When La₂CuP₂O (space group C2/m) (under biaxial strain of -1.5% in the (001) plane, other dimensions fixed) is calculated with MACE-MPA-0 (machine-learned potential), the E_strained − E_unstrained is 6.612 meV/atom and the mean in-plane stress (negative in compression) is -3.684 GPa.
When TaV₂ (space group Cmmm) is calculated with r2SCAN meta-GGA, the enthalpy of formation is 0.04 eV per atom.
When Hf₂LuCo₉ (space group R3̄m) is calculated with r2SCAN meta-GGA, the D_calc is 11.02 g cm⁻³, the mean nearest-neighbour (NN) spacing is 2.489 angstrom, the unit cell dimension a is 4.852 angstrom, the unit-cell parameter c is 23.56 angstrom and the average distance from the Lu site to its 20 nearest neighbors is 3.054 angstrom.
When CrHfF₆ (space group I4/mmm) (FM state) is calculated with r2SCAN meta-GGA, the unit cell dimension a is 5.660 angstrom, the unit-cell parameter c is 8.517 angstrom, the D_calc is 4.193 g cm⁻³ and the mean nearest-neighbour (NN) spacing is 1.988 angstrom.
When Au₄Zn (space group I4/mmm) is calculated with r2SCAN meta-GGA, the calculated bandgap energy is 0.00 eV.
When Cr₄Mg (space group I4/m) is calculated with HSEsol+SOC, the V/N is 12.0 Å^3/atom.
We ran DFT-LDA on Ti₄Ir₂Si₃Ge (space group Immm) (remark: doubtful: it includes the strain energy of another functional's geometry) and found that its relative energy vs. Amm2 ordering is -0.847 meV/atom.
We ran MVS on CrCo2Ge (space group Fm-3m) (-4.5% biaxial strain in the (110) plane, other dimensions held) and found that its calculated bandgap energy is 0.00 eV.
When MgFe₂B₂ (space group I4/mmm) is calculated with HSE06 hybrid DFT, the DOS within ~0.4 eV of EF is 0.198 states/eV per atom and the highest spin moment of any atom is 2.026 μB.
When Cs₂SrTe₂O₈ (space group R3̄m) is calculated with r2SCAN meta-GGA, the calculated bandgap energy is 3.49 eV.
When YRhZn₄ (space group F4̄3m) is calculated with RPA@r²SCAN, the enthalpy of formation is -0.51 eV per atom.
When In₄Al₂P₃As₃ (space group P3m1) is calculated with HSE06 hybrid DFT, the calculated bandgap energy is 1.36 eV.
When Pt₄CuAl₃ (space group P2/m) (lattice fixed to that of Ag₄CuAl₃) is calculated with r2SCAN meta-GGA, the B0 is 107 GPa.
When ilmenite NiTiO₃ (space group R3̄) (-1% uniaxial deformation along [0001]) is calculated with r2SCAN meta-GGA, the V/N is 10.0 Å^3/atom. In experiments on unstrained NiTiO3 (R-3), the volume is 10.11 Å³/atom (diffraction).
When Nb₂RuMo (space group P4/mmm) is calculated with r2SCAN meta-GGA, the B0 is 240 GPa.
We ran GAM on HfAu₄Zn (space group C2/m) and found that its enthalpy of formation is -0.19 eV per atom.